Computed values

Compound, Space group, Case, measured, Method, Remark, Result
Rh₂GaAs, "Pmc2₁, No. 26", -, -, HSE12, -, atomic volume 15.0 Å³ per atom
In₄SbSe₃, "I4/mmm, No. 139", -0.5% biaxial strain in the (001) plane, -, PET-OMAD-S (machine-learned potential), -, strain energy 0.461 meV per atom; average of the two in-plane principal stresses (tension taken as positive) -0.598 GPa
LuLF, "P2/c, No. 13", -, -, SevenNet-0+D3(BJ) (machine-learned potential), -, atomic volume 11.3 Å³ per atom
KZrS2, R-3m, -, -, HSE12s, -, computed VBM–CBM gap 0.00 eV
F, I4/m, at 4 GPa, -, HSE06+D3(BJ), -, computed VBM–CBM gap 5.83 eV
Hg2SiSe4, I-42m, on the lattice of Hg2SiS4, -, HSE06, -, second-order elastic constant C33 57.70 GPa; second-order elastic constant C44 22.94 GPa; VRH Poisson's ratio 0.369; polycrystalline longitudinal sound velocity 3.141 km s⁻¹; polycrystalline transverse sound velocity 1.431 km s⁻¹; elastic-constant Debye temperature TD 164.3 K
Cs2BaGe2Te4, C2/m, -, -, HSE06, -, average of the 5 shortest interatomic distances from the Ge site 2.981 Å
Li₂CdSiS₂Se₂, "Pc, No. 7", -, -, PBEsol, -, electron effective mass m* 0.22 mₑ
antifluorite potassium hexachlorostannate(IV), -, +2% biaxial strain in the (001) plane, -, HSE06@PBE, -, computed VBM–CBM gap 3.77 eV
Ni2Ag2In5Bi, P3m1, at 0.5 GPa, -, LDA, -, density of electronic states g(E) within roughly 0.2 eV on either side of the Fermi level 0.458 states/eV per atom
NaCaLuF₆, "P3, No. 143", -, -, HSE06, -, computed minimum direct band gap 9.812 eV
U₂Cu₂In, "P4/mbm, No. 127", -, -, PBEsol, not the ground state, atomic volume 19.3 Å³ per atom
zircon-type lutetium vanadate, -, -1% uniaxial strain along [110], -, HLE16, doubtful, hole effective mass (harmonic mean over directions) 5.292 mₑ
MnIrZn₄, "C2/m, No. 12", -, -, PBEsol, -, polycrystalline transverse sound velocity 2.717 km s⁻¹; elastic-constant Debye temperature TD 380.0 K
AlB₄NP₄, "R3m, No. 160", -, -, LDA, -, atomic volume 11.4 Å³ per atom
hexagonal strontium nickelate, -, at 9 GPa, -, r2SCAN, -, atomic volume 11.1 Å³ per atom
Sr₃Y₂MoO₉, "P-3m1, No. 164", -, -, r2SCAN-L, -, hole effective mass (harmonic mean over directions) 1.397 mₑ
RbKBrI, "P4/mmm, No. 123", -, -, GW (G0W0 from LDA), doubtful: the result may have an error that comes from the set-up or the analysis, computed VBM–CBM gap 6.25 eV
UPd₂Si₂, "I4/mmm, No. 139", +3.6% biaxial strain in the (001) plane, unstrained UPd2Si2 (I4/mmm): volume = 17.67 Å³/atom (diffraction), MS1, "doubtful: the cells may be in different spin or electronic states, so their differences needn't come from the stated change", atomic volume 16.8 Å³ per atom
SnGe₉Si₂, "P-4m2, No. 115", -, -, r2SCAN, -, ΔHf 0.04 eV/atom
BiVSe₄, "C2/m, No. 12", -, -, BEEF-vdW, doubtful: it includes the strain energy of another functional's geometry, ΔHf -0.34 eV/atom
Ba₂CuSi₂O₇, "P-42₁m, No. 113", -, -, PBEsol+U, -, maximum spin magnetic moment on a single atom 0.783 μB
Ni4SnSb, P4mm, -, -, MS-PBEl, -, density of electronic states g(E) within roughly 0.2 eV on either side of the Fermi level 0.672 states/eV per atom
CuZnGaSe3, Cc, -, -, PBEsol, doubtful: the gap is so narrow that the bands may be inverted, electron effective mass m* 0.04 mₑ
RbHgTlCl6, P312, on the lattice of CsHgTlCl6, -, r2SCAN, doubtful, hole effective mass (harmonic mean over directions) 4.786 mₑ
Zn₂Hg₂SeTe₃, "P3m1, No. 156", -, -, AK13, -, computed VBM–CBM gap 0.45 eV
Sr2Au3AlSi4, P-4m2, -, -, SevenNet-l3i5 (machine-learned potential), -, bulk elastic modulus 86 GPa
Li₂O₈IBr, "I-4m2, No. 119", -, -, r2SCAN, -, ρ_calc 3.596 g/cm3; average nearest-neighbour interatomic distance 1.753 Å; lattice parameter a 6.065 Å; unit-cell edge length c 8.753 Å; average distance from the Li site to the atoms in its nearest-neighbour shell 2.809 Å
Ru₆PtNi₂, "P-3m1, No. 164", -, -, PET-OMat-S (machine-learned potential), -, second-order elastic constant C44 109.3 GPa; VRH Poisson's ratio 0.280; polycrystalline longitudinal sound velocity 5.820 km s⁻¹; polycrystalline transverse sound velocity 3.216 km s⁻¹; elastic-constant Debye temperature TD 448.1 K
NbNi3, R-3m, -, -, SevenNet-l3i5 (machine-learned potential), -, bulk elastic modulus 211 GPa
Ca₄CoNi₃Ga₈, "Cm, No. 8", -, -, HSE06, -, density of electronic states g(E) within roughly 0.4 eV on either side of the Fermi level 0.391 states/eV per atom
Li₅HCl₄, "I4/mmm, No. 139", -, -, HSE06, -, atomic volume 15.6 Å³ per atom